{"formula": "Al2NP", "sg": "P3m1", "case": "C substituting for N (site 1 of 3), 1 in every 9 substituted", "xc": "LDA", "lattice constant a [Å]": 3.419, "unit-cell edge length c [Å]": 17.46, "doped-site bond distance d_avg, averaged over the 4 nearest neighbours [Å]": 1.994, "per-atom volume change ΔV/V0 [%]": 0.233}
{"formula": "c-BP", "case": "(110) slab, film thickness 8.0 Å", "xc": "LAK", "calculated min. direct gap [eV]": 1.627, "experiment": "BP (F-43m): smallest direct gap = 4.25 eV (film, photo- and electroreflectance)"}
{"formula": "NbO4Y", "sg": "I-4m2", "xc": "r²SCAN", "calculated E_gap [eV]": 2.3, "experiment": "NbO4Y (monoclinic fergusonite, C2/c): band gap = 4.55 eV (powder, UV-vis diffuse reflectance)"}
{"formula": "TiAl3-type Pd3Ta", "case": "(100) slab, film thickness 5.9 Å", "xc": "LDA", "work function [eV]": 4.9}